DFT results

DD-r2SCANH gives rhombohedral AlSc$_{3}$O$_{6}$ in R3, No. 146 a computed band gap of 7.29 eV.

rev-vdW-DF2 predicts that NaZnTeH in R-3m has a volume of 21.9 Å³/atom.

PBEsol+SOC predicts that monoclinic MoTeS$_{4}$ in P2/m, No. 10 ((100)-plane biaxial strain: +3%) has a density of states within about 0.2 eV of the Fermi level of 0.350 states/eV per atom, a largest spin moment on one atom of 1.662 μB and a largest orbital moment on one atom, in size of 0.054 μB.

HSE06 gives orthorhombic CuAgGa$_{4}$As$_{2}$S$_{4}$ in C222, No. 21 a density of 4.745 g/cm³, a mean distance to the nearest neighbour of 2.370 Å, a lattice constant a of 5.492 Å, a lattice constant b of 16.90 Å, a lattice constant c of 5.493 Å and a mean distance from Cu to its 4 nearest neighbours of 2.351 Å.

PBEsol gives tetragonal Zn$_{2}$SeTe in P$\bar{4}$m2, No. 115 a volume of 25.1 Å³/atom.

MACE-MPA-0 (machine-learned potential) gives orthorhombic cobalt monoboride (CoB) in Pnma, No. 62 (remark: without LO-TO splitting) a highest zone-center phonon frequency of 658 cm-1.

SevenNet-0 (machine-learned potential) predicts that cubic LiYPdGe in F$\bar{4}$3m, No. 216 has a longitudinal speed of sound in a polycrystal of 4.016 km/s, a transverse speed of sound in a polycrystal of 1.522 km/s and an elastic Debye temperature of 197.9 K.

r2SCAN gives rhombohedral LaNiO$_{3}$ a density of states within about 0.2 eV of the Fermi level of 0.301 states/eV per atom.

r2SCAN predicts that RuB in Immm has a longitudinal speed of sound in a polycrystal of 7.558 km/s, a transverse speed of sound in a polycrystal of 4.181 km/s and an elastic Debye temperature of 637.9 K.

HSE06 gives tetragonal Ca$_{2}$MgNSb in P4/mmm, No. 123 a volume of 20.7 Å³/atom.

HSE06 gives SrCaOTe in P63mc a bulk modulus of 42 GPa.

r2SCAN+D4 gives tetragonal In$_{3}$Al$_{2}$P$_{5}$ in I$\bar{4}$m2, No. 119 a static dielectric constant of 11.1.

optB88-vdW predicts that cubic gallium orthoniobate (GaNbO$_{4}$) in F$\bar{4}$3m, No. 216 has a volume of 25.8 Å³/atom. Experimentally, GaNbO4 (C2) has a volume of 12.59 Å³/atom (diffraction).

r2SCAN gives tetragonal CuGa$_{3}$P$_{2}$S$_{2}$ in P$\bar{4}$m2, No. 115 a density of 4.258 g/cm³, a mean distance to the nearest neighbour of 2.322 Å, a lattice constant a of 3.805 Å, a lattice constant c of 10.74 Å and a mean distance from the Ga site to its 4 nearest neighbours of 2.339 Å.

PBEsol predicts that Ti10AlGa in C2/m has a volume of 16.2 Å³/atom.

HSE06 predicts that tetragonal La$_{5}$ScIn$_{2}$N$_{2}$ in I4/mmm, No. 139 has a density of states within about 0.4 eV of the Fermi level of 0.400 states/eV per atom, a shear modulus (Hill average) of 49.37 GPa, a Young's modulus (Hill average) of 121.4 GPa, a highest zone-centre vibration of the computed cell of 415.8 cm⁻¹, a Poisson's ratio (Hill average) of 0.230 and a longitudinal speed of sound in a polycrystal of 4.650 km/s.

PBEsol predicts that tetragonal WRh$_{2}$Al in P4/mmm, No. 123 has a lowest optical phonon at the zone centre (negative if imaginary) of 143.9 cm⁻¹.

r2SCAN predicts that ReSi in P213 has a volume of 13.6 Å³/atom. As measured, it has a volume of 13.61 Å³/atom (diffraction).

r2SCAN predicts that monoclinic Ba$_{3}$NF$_{3}$ in P2$_{1}$/m, No. 11 has a formation energy of -2.88 eV/atom.

HSE06 predicts that tetragonal Ti$_{5}$Pt$_{3}$ in P$\bar{4}$m2, No. 115 has a density of states within about 0.2 eV of the Fermi level of 0.505 states/eV per atom, a shear modulus (Hill average) of 90.06 GPa, a Young's modulus (Hill average) of 233.8 GPa, an elastic constant C11 of 339.7 GPa, an elastic constant C12 of 112.7 GPa and an elastic constant C13 of 118.0 GPa.

PBEsol gives tetragonal LaCo$_{2}$Al$_{2}$B in P4/mmm, No. 123 a lowest optical phonon at the zone centre (negative if imaginary) of 115.2 cm⁻¹.

HSE06+D3(BJ) predicts that tetragonal TaNb$_{3}$Se$_{2}$ in P4mm, No. 99 ((001)-plane biaxial strain: +1.5%) (remark: without LO-TO splitting) has a highest zone-center phonon frequency of 276 cm-1.

PBEsol gives hexagonal Ti$_{3}$Co$_{2}$Ir$_{3}$ in P$\bar{6}$2m, No. 189 an elastic constant C44 of 71.73 GPa, a Poisson's ratio (Hill average) of 0.344, a longitudinal speed of sound in a polycrystal of 5.303 km/s, a transverse speed of sound in a polycrystal of 2.587 km/s and an elastic Debye temperature of 363.9 K.

PBEsol predicts that ZrSi2-type hafnium disilicide (P = 8 GPa) has a density of states within about 0.2 eV of the Fermi level of 0.199 states/eV per atom.

r2SCAN+rVV10 gives Sc3Al2N5 in R-3m a volume of 10.1 Å³/atom.

OFR2 predicts that orthorhombic TiW$_{3}$ in Immm, No. 71 has a computed band gap of 0.00 eV.

PBEsol predicts that cubic K$_{2}$LiSb in F$\bar{4}$3m, No. 216 (remark: doubtful: the cell is unstable against strain in DFT) has a longitudinal speed of sound in a polycrystal of 3.019 km/s, a transverse speed of sound in a polycrystal of 1.301 km/s and an elastic Debye temperature of 141.5 K.

BEEF-vdW gives Y6InBiC2 in Fm-3m a density of states within about 0.4 eV of the Fermi level of 0.467 states/eV per atom and a highest zone-centre vibration of the computed cell of 446.4 cm⁻¹.

PBEsol predicts that rhombohedral Mn$_{2}$InSbO$_{6}$ in R3, No. 146 (lattice fixed to that of Mg$_{2}$InSbO$_{6}$) has a density of states within about 0.2 eV of the Fermi level of 0.261 states/eV per atom, a spin polarisation near the Fermi level of 91.40 % and a largest spin moment on one atom of 4.131 μB. When unstrained Mn2InSbO6 (alloy, R3) is measured, the ordered moment is 3.2 μB (for Mn, 2 K, neutron powder diffraction).

r2SCAN predicts that monoclinic Na$_{3}$Ti$_{2}$CoO$_{6}$ in C2/m, No. 12 has a net magnetic moment of 0.17 μB/atom.

PBEsol gives Ga4Al2Sb3As3 in P-4m2 a lowest optical phonon at the zone centre (negative if imaginary) of 39.26 cm⁻¹.

PET-OMat-S+D3(BJ) (machine-learned potential) predicts that trigonal ZrSn$_{2}$S$_{3}$Se$_{3}$ in P3m1, No. 156 ((0001)-plane biaxial strain: -0.5%) has an energy relative to the unstrained cell of 0.523 meV/atom and a mean in-plane stress, positive in tension of -0.713 GPa.